Simulation summary

[r2SCAN+rVV10] ReCs2Cl4F2 (C2/m): maximum spin polarization of the current over all directions = 0.0 %, maximum altermagnetic spin splitting = 0.00 eV, mean altermagnetic band splitting = 0.000 eV
[HSEsol] chalcopyrite cadmium silicon arsenide: calculated electronic band gap = 1.54 eV [expt.: band gap = 1.55 eV]
[HSE] YCsS2 (R-3m): calculated lowest direct bandgap = 3.71 eV
[r²SCAN] NiPdGe2 (Pmc21): magnetization M = 0.00 Bohr magnetons per atom
[r²SCAN] VCs2F6 (I4/mmm) (remark: the magnetic order is undecided): magnetization M = 0.11 Bohr magnetons per atom
[r²SCAN] PbThB2O6 (R-3): magnetization M = 0.00 Bohr magnetons per atom
[r²SCAN] EuMn2P2 (P-3m1): atomic volume = 19.9 Å³ per atom
[r2SCAN+U] RhNi3Li2O6 (C2/m): atomic volume = 9.1 Å³ per atom
[r²SCAN] wurtzite zinc sulfide (P6_3mc): magnetization M = 0.00 Bohr magnetons per atom
[r2SCAN+rVV10] Sn2InRbSe6 (P1): atomic volume = 31.3 Å³ per atom
[r²SCAN] ZrCu2F10 (P-6m2): stabilisation energy of non-collinear magnetic order with respect to the lowest-energy collinear order = 10.8 meV per magnetic atom, non-collinear energy gain ΔE at fixed cell and atomic positions = 15.2 meV per magnetic atom, energy lowering from the most stable planar or collinear to a non-coplanar spin structure = 0.0 meV per magnetic atom, energy lowering from the trial's own spin structure to the most stable one found, whether collinear or non-collinear = 10.8 meV per magnetic atom, spin-spin angle θij of the nearest noncollinear pair = 120 °, net magnetic moment per magnetic atom with unconstrained spin directions = 0.00 Bohr magnetons
[r²SCAN] Tc2NiO8 (P-3): maximum spin polarization of the current over all directions = 0.0 %, maximum altermagnetic spin splitting = 0.00 eV, mean altermagnetic band splitting = 0.000 eV